Calculated properties

- Sr4NiZn3 (No. 25): PBEsol formation energy per atom -0.1 eV atom⁻¹
- Ta3Al2N (P4132), interstitial P: r2SCAN change in the cell's net magnetic moment due to a single phosphorus interstitial 0.00 μB
- Sc8As4Se3 (C2/m), (001) surface: r2SCAN γ_surf 0.7 J m-2
- Rb2HgF4 (No. 139): r2SCAN0 calculated electronic band gap 4.7 eV
- thiospinel ZnCo2S4: r2SCAN magnetic moment per atom 0.0 Bohr magnetons per atom
- ordered Mg0.6Hg0.4Se (No. 5), (22-3) surface plane: band alignment in G0W0 (on r2SCAN's bands) IP (G0W0, most stable surface) 7.10 eV, electron affinity χ at the G_0W_0 level 4.67 eV
- La4TaN5 (No. 79): r2SCAN formation energy per atom -1.5 eV atom⁻¹
- thallium indium selenide (No. 140): HSE06+D3 calculated electronic band gap 0.9 eV; vs experiment: band gap 1.22 eV (single crystal, 300 K, indirect)
- AlB2-type chromium diboride: r2SCAN, for its lowest face specific surface energy 2.14 J m-2, work function 4.94 eV; vs experiment: work function 3.2 eV (298 K)
- TaSbO4 (No. 52), (010) surface plane: r2SCAN (remark: may be polar) γ_surf 1.4 J m-2
- CaLaPt (No. 123): r2SCAN mean atomic volume 33 A^3/atom
- V3C (C2221): r2SCAN magnetic moment per atom 0.0 Bohr magnetons per atom
- Ca2Te3O8 (No. 15): r2SCAN formation energy per atom -1.9 eV atom⁻¹
- calcium pyroniobate (No. 4): HSE06 calculated smallest direct band-gap energy E_g,dir 4.70 eV, calculated band gap with SOC 4.69 eV, ρ 4.49 g/cc, E_hull (compound itself excluded from the hull) -20 meV atom⁻¹; vs experiment: density 4.39 g/cm³; Ca2Nb2O7 (phase not stated): band gap 4.3 eV (powder)
- Ir4Sn5 (No. 116): r2SCAN+rVV10 magnetic moment per atom 0.0 Bohr magnetons per atom
- Cu4SiP8 (No. 88): r2SCAN+rVV10 formation energy per atom -0.2 eV atom⁻¹
- praseodymium stannate (No. 227): r2SCAN formation energy per atom -2.8 eV atom⁻¹
- Ti6VO12 (No. 148): r2SCAN maximum local magnetic moment 1.70 μB, magnetic polarization J 0.31 T, absolute DOS spin polarization at E_F 100 %, energy by which FM order is favored over the best competing order 69 meV per magnetic atom
- calcium magnesium nitride (No. 164): DD-RSH-CAM calculated DD-RSH-CAM direct–fundamental gap difference E_g,dir − E_g 0.00 eV
- cadmium tetraphosphide (No. 14): r2SCAN mean atomic volume 21 A^3/atom; vs experiment: volume 20.67 Å³/atom (diffraction)
- sodium dysprosium double tungstate (No. 13): HSE06 (remark: 4f levels left out) calculated electronic band gap 5.1 eV
- V2BN (No. 63): r2SCAN formation energy per atom -1.1 eV atom⁻¹
- ScInS3 (No. 70): HSE06 calculated smallest direct band-gap energy E_g,dir 2.16 eV
- RbLaSiS4 (No. 62): r2SCAN minimum VB1–VB2 splitting over states near the VBM 0.00 eV, minimum eigenvalue of the hole effective-mass tensor 0.34 m_0, splitting between the spin-up and spin-down valence band maxima 0.00 eV, VB1–VB2 splitting at the VBM 0.02 eV